Calculated properties

At the TASK level, trigonal HgBe3S3Te (space group P3m1) shows a mean electron mass of 0.39 electron masses. At the r2SCAN+rVV10 level, trigonal Zr2Hf2PtSe10 (space group P3m1) (-0.75% strain applied along the [11-20] axis) shows an energy relative to the unstrained cell of 0.554 meV/atom and a uniaxial stress, positive in tension of -0.912 GPa. At the MACE-MPA-0 (machine-learned potential) level, orthorhombic Mn2Fe5Co (space group Imm2) shows an energy of formation of 0.07 eV per atom. According to PET-MAD-S 1.6 (machine-learned potential), hexagonal K4Na2SbBi (space group P-6m2) (-2.4% strain applied along the [1-100] axis) has an energy relative to the unstrained cell of 1.991 meV/atom and a uniaxial stress, positive in tension of -0.695 GPa. According to DFT-LDA, monoclinic PtCd2Ag2 (space group Cm) (remark: doubtful: it includes the strain energy of another functional's geometry) has an energy of formation of -0.12 eV per atom. According to DFT-LDA, rhombohedral NbPt (space group R-3m) has a density of states within about 0.2 eV of the Fermi level of 0.792 states/eV per atom. According to HSE, tetragonal ScPd5Al4 (space group P4/mmm) has a computed band gap of 0.00 eV. According to optPBE-vdW, Ti3Ru3C4 (space group P3m1) (remark: doubtful: the gap is so narrow that the bands may be crossed or inverted) has a computed smallest direct gap of 0.112 eV. At the Stillinger-Weber (force field) level, hexagonal cadmium sulphide (space group P6_3mc) shows a volume of 24.8 Å³ per atom. Experiment gives CdS (F-43m) a volume of 24.81 Å³/atom (diffraction). According to SevenNet-l3i5 (machine-learned potential), Ti4FeAl2O (space group P-3m1) has a bulk modulus of 103 GPa. At the TM level, monoclinic AuZrPO5 (space group C2/c) (remark: doubtful: it includes the strain energy of another functional's geometry) shows an energy of formation of -2.18 eV per atom. At the TM level, rhombohedral GeWF6 (space group R-3) shows a computed band gap of 0.00 eV. At the r²SCAN level, anatase titanium dioxide shows a density of 3.858 g/cm³, a mean distance to the nearest neighbour of 1.937 Å, a lattice constant a of 3.786 Å, a lattice constant c of 9.591 Å and a shortest distance from Ti to another atom of 1.937 Å. In experiments on it, the density is 3.84 g/cm³ (anatase) and a = 3.782, c = 9.502 Å (anatase). At the GGA-PBEsol level, Cu2ZnSnS4 (space group Ama2) (+2.4% uniaxial strain along [100], other dimensions held) shows a reflectance at 589 nm of 24.75 %, a refractive index at 589 nm of 2.747, an extinction coefficient at 589 nm of 0.750, a refractive index at 193 nm of 2.089 and an extinction coefficient at 193 nm of 2.095. Experiment gives unstrained Cu2ZnSnS4 (I-4) a refractive index of 2.817 (at 590.4 nm, 300 K, spectroscopic ellipsometry). At the rigid-ion Morse (force field) level, orthorhombic lithium oxide (space group Pnma) (under biaxial strain of -3% in the (100) plane) shows a volume of 7.4 Å³ per atom. Experimentally, unstrained Li2O (Fm-3m) has a volume of 8.22 Å³/atom (diffraction). According to PET-OMAD-S (machine-learned potential), cubic Ag12In3Bi (space group Im-3m) has a volume of 18.2 Å³ per atom. At the r²SCAN level, rhombohedral magnesium cyanamide (space group R-3m) (-1% strain applied along the [0001] axis) shows a hole mass (harmonic mean over directions) of 1.163 m_e, an energy relative to the unstrained cell of 1.246 meV/atom and a uniaxial stress, positive in tension of -3.658 GPa. According to r2SCAN+D3(BJ), monoclinic InSbTe3 (space group Cm) has a density of 6.343 g/cm³ and a mean distance to the nearest neighbour of 2.965 Å. At the GGA-PBEsol level, tetragonal TiMn2In (space group P4/mmm) (with the lattice vectors of TiMn2Al) (remark: doubtful) shows a net moment of 0.71 μB per atom. According to GGA-PBEsol, cubic V6GeSi (space group Pm-3) (6 GPa) has a density of states within about 0.2 eV of the Fermi level of 1.459 states/eV per atom. At the r²SCAN level, monoclinic PbCd2SSe2 (space group Cm) (with the lattice vectors of HgCd2SSe2) shows a mean electron mass of 0.54 electron masses. According to WC, Ba2ScNbO6 (space group Amm2) (-1.5% biaxial strain in the (010) plane) has a mean electron mass of 0.89 electron masses. According to GGA-PBEsol, trigonal ScCsSe2O8 (space group P-3m1) (with the lattice vectors of ScTlSe2O8) (remark: doubtful: two programs disagree under PBEsol) has a hole mass (harmonic mean over directions) of 2.747 m_e. According to M06-2X, trigonal InYAl2N4 (space group P3m1) ((0001)-plane biaxial strain: +3%, cell clamped out of plane) has a computed band gap of 4.89 eV.